Calculated properties

We ran r2SCAN on the (110) facet of BaAl4Sb2O12 in I4/m, #87 and found that its γ_surf is 1.13 J/m2.

Measurements on AlF3 (Cmcm) find a volume of 12.36 Å³/atom (diffraction). When AlF3 in Cmcm is calculated with r2SCAN, at 300 K with vibrations, the V(300 K) from r2SCAN with phonon contributions is 12.42 A^3/atom.

When TmCu4Ge2 in P42/mnm, #136 is calculated with r2SCAN, the density is 9.12 g/cm³, the ΔE vs. competing phases is 21 meV/atom and the DOS at the Fermi level is 0.37 per eV per atom.

We ran HSE06 on Na8Tl7Ni8GeF48 in C2, #5 and found that its ΔEf is -2.33 eV per atom.

We ran r2SCAN on the (116) facet of In2AlP3 in I-4m2, #119 and found that its γ_surf is 0.80 J/m2.

In experiments on Sr3Ti2O7 (I4/mmm), the volume is 12.92 Å³/atom (diffraction). When n = 2 Ruddlesden–Popper Sr3Ti2O7 is calculated with r2SCAN, the atomic volume is 12.9 A^3/atom.

We ran r2SCAN on ScZn11Al in C2/m, #12 and found that its ΔEf is -0.15 eV per atom.

When the (010) facet of orthorhombic perovskite strontium metaplumbate is calculated with r2SCAN+rVV10, the γ_surf is 1.22 J/m2.

When SrPd2Al in Pmmn, #59 is calculated with r2SCAN, the B0 is 60 GPa.

When BiNiSe in P213, #198 is calculated with r2SCAN, the ΔEf is -0.25 eV per atom.

We ran r2SCAN on Nb5In in P4/mmm, #123 and found that its B0 is 159 GPa.

When TlCaCl3 in Pnma is calculated with r2SCAN+rVV10, the B0 is 30 GPa.